Calculated properties

formula, space group, system, method, remark, result, measured
C (carbon), "Fd-3m, #227", "(111) slab, 16.4 Å film with H-terminated surfaces", hybrid DFT (HSE06), -, ionization energy 4.08 eV, -
TiCuAl(11-20) surface, "P3m1, #156", 4.2 Å thick, PET-OMat-S (machine-learned potential), -, surface energy σ 1.46 J/m², -
NbSe2 (niobium(IV) selenide), -, "neutral vacant Se site in a sheet, Nb-rich, in-plane εxx = εyy = +2.4%, 36 atoms per cell", DFT (PBEsol), -, E_form 0.35 eV, -
TiNb2CN2(110) surface, "I4mm, #107", 6.6 Å thick, DFT (PBE), -, electron work function 3.13 eV, -
Cu2WS2Se2, "Cmm2, #35", "ultrathin sheet, 2 monolayers", PBEsol+U, doubtful, E_vac − E_CBM 4.55 eV, -
ZrSiC2(11-20) surface, "P63mc, #186", 8.4 Å thick, DFT (PBE), doubtful: it includes the strain energy of another functional's geometry, surface energy σ 1.29 J/m², -
quasi-skutterudite Ca3Rh4Sn13, -, -, DFT (PBE), -, N(E) within ~0.4 eV of EF 0.412 states/eV per atom, -
InGaO3 II(10-10) surface, -, 11.5 Å thick, DFT (PBE), doubtful: it includes the strain energy of another functional's geometry, surface energy σ 0.90 J/m², -
β-Si3N4, P63/m, -, PBE0@PBE, -, calculated minimum direct band gap 6.745 eV, "Si3N4 (Fd-3m): band gap = 4.85 eV (powder, soft X-ray emission and absorption)"
IrCoGeSi, "P21, #4", "neutral Ir-on-Co antisite, periodic cell with 32 atoms", DFT (PBEsol), -, N(E) within ~0.4 eV of EF 0.401 states/eV per atom, -
Cd2SeSO8, "Pm, #6", "Bi incorporated on the Cd sublattice (site 2 of 2), 1 in every 4 substituted", DFT (PBEsol), -, calculated largest spacing between adjacent energy levels near the Fermi level 2.345 eV; calculated highest occupied to lowest unoccupied eigenvalue gap 0.000 eV, -
RbZnBr3, "P63/mmc, #194", -, DFT (PBEsol), -, effective mass of electrons 0.70 m_0, -
BaSrF4, P4/nmm, "(100) surface, 4.2 Å film", HSE06@PBE, -, E_vac − E_CBM 0.94 eV, -
Sb4SeS5, Cm, -, PBE+D3(BJ), -, ρ_calc 5.012 g/cm3; ⟨dNN⟩ 2.706 Å; lattice constant a 18.38 Å; lattice parameter b 3.903 Å; c-axis lattice parameter 6.759 Å; lattice angle β of the conventional cell 97.12 deg, -
HfZr4CN4, R3m, -, MACE-MPA-0 (machine-learned potential), -, C44 165.4 GPa, -
Ge5SiN8, "F-43m, #216", "neutral vacant N site (next to 4 Ge), periodic cell with 28 atoms", DFT (PBEsol), -, mean outward NN displacement Δr around the defect -0.007 Å; largest displacement of a host atom 0.161 Å, -
MnPd2Li, Fm-3m, "neutral Li vacancy, 32-atom cell, from the pure elements", DFT (PBE), doubtful: it includes the strain energy of another functional's geometry, E_form 1.51 eV, -
Pb3Ge2Si(11-20) surface, "P3m1, #156", 6.8 Å thick, DFT (PBE), -, N(E) within ~0.2 eV of EF 0.378 states/eV per atom, -
Ni3Sn2S2, "R-3m, #166", -, SevenNet-0 (machine-learned potential), -, E_form -0.40 eV atom⁻¹, -
Te5Se, P2, "(100) surface, 11.6 Å film", DFT (PBE), -, ionization energy 5.01 eV, -
Al2SeS, R3m, "neutral Al vacancy (site 1 of 4), 32-atom cell, from the pure elements", MACE-MPA-0+D3(BJ) (machine-learned potential), -, E_form 1.98 eV, -
NbSTe, P-6m2, "N substituting for S, 1 in 8", PBE+D3(BJ), -, substitutional energy 1.84 eV, -
Cu2ZnO4, Fddd, "neutral F interstitial, 28-atom cell, from the pure elements", SevenNet-l3i5 (machine-learned potential), -, E_form 0.13 eV, -
TaAs2 (tantalum diarsenide), "C2/m, #12", "(001) slab, 6.7 Å thick", MACE-MPA-0+D3(BJ) (machine-learned potential), -, surface energy σ 2.35 J/m², -